DFT results

Q: What does DFT (PBEsol) give for Mn$_{4}$Si$_{7}$ in P$\bar{4}$c2?
A: The average volume per atom is 12 Å³/atom.
Experiment gives it a volume of 12.12 Å³/atom (diffraction).

Q: What does r2SCAN+rVV10 give for LaCoSi in P4/nmm?
A: The average volume per atom is 20 Å³/atom.

Q: What does r2SCAN+U give for cubic double perovskite Ba$_{2}$ZnWO$_{6}$?
A: The average volume per atom is 13 Å³/atom.
Experiment gives it a volume of 13.37 Å³/atom (diffraction).

Q: What does r2SCAN meta-GGA give for Sr$_{4}$CaAu$_{2}$O$_{8}$ in I4/mmm?
A: The average volume per atom is 15 Å³/atom.

Q: What does r2SCAN+U give for Y$_{7}$CuMn$_{8}$Te$_{8}$O$_{48}$ in P1?
A: The average volume per atom is 12 Å³/atom.

Task: estimate the r2SCAN+rVV10 result for LaAgZnAs$_{2}$ in P3m1.
Answer: average volume per atom 22 Å³/atom

Task: estimate the r2SCAN+D4 result for Sb3SeS3 in P-1.
Answer: average volume per atom 28 Å³/atom

Task: estimate the DFT (PBEsol) result for Heusler ScCu$_{2}$Ga in Fm$\bar{3}$m.
Answer: average volume per atom 14 Å³/atom
Experiment gives it a volume of 14.59 Å³/atom (diffraction).

Task: estimate the r2SCAN meta-GGA result for fluorite-type PtAl$_{2}$.
Answer: average volume per atom 17 Å³/atom
As measured, it has a volume of 17.20 Å³/atom (diffraction).

Task: estimate the HSE06 hybrid DFT result for BaMg$_{28}$Cd$_{2}$ZnO$_{32}$ in I4/mmm.
Answer: average volume per atom 10 Å³/atom

Task: estimate the r2SCAN+rVV10 result for rock-salt CrN in Fm-3m.
Answer: average volume per atom 9 Å³/atom
Experimentally, it has a volume of 8.92 Å³/atom (diffraction).

Q: What does r2SCAN meta-GGA give for FePd$_{6}$Au in Fm$\bar{3}$m?
A: The average volume per atom is 15 Å³/atom.

Task: estimate the r2SCAN meta-GGA result for ErTiSb in I4/mmm.
Answer: average volume per atom 23 Å³/atom

Q: What does r2SCAN meta-GGA give for VNiAs in Pnma?
A: The average volume per atom is 13 Å³/atom.

Task: estimate the revTPSS result for ThAg$_{2}$Cd in Fm$\bar{3}$m.
Answer: average volume per atom 22 Å³/atom

Q: What does r2SCAN meta-GGA give for cubic perovskite cesium cadmium fluoride in Pm-3m, #221?
A: The average volume per atom is 18 Å³/atom.

Task: estimate the r2SCAN meta-GGA result for Sc$_{6}$Ga$_{2}$O in P2$_{1}$/c.
Answer: average volume per atom 19 Å³/atom

Q: What does r2SCAN meta-GGA give for A15 Mo$_{3}$Ga?
A: The average volume per atom is 15 Å³/atom.
When it is measured, the volume is 15.06 Å³/atom (30 K, diffraction).

Task: estimate the r2SCAN+rVV10 result for CaPbO3 in Pnma.
Answer: average volume per atom 14 Å³/atom

Task: estimate the r2SCAN meta-GGA result for PrNiB4 in I4/mmm.
Answer: average volume per atom 11 Å³/atom

Q: What does r2SCAN meta-GGA give for tetragonal NbRu?
A: The average volume per atom is 16 Å³/atom.
As measured, it has a volume of 15.88 Å³/atom (diffraction).

Task: estimate the HSE06 hybrid DFT result for La$_{8}$CrV$_{7}$O$_{32}$ in P1.
Answer: average volume per atom 14 Å³/atom

Task: estimate the r2SCAN meta-GGA result for CoBeSi$_{2}$P$_{4}$ in I$\bar{4}$.
Answer: average volume per atom 17 Å³/atom

Task: estimate the HSEsol result for CsLa$_{3}$O$_{5}$ in Pnma.
Answer: average volume per atom 21 Å³/atom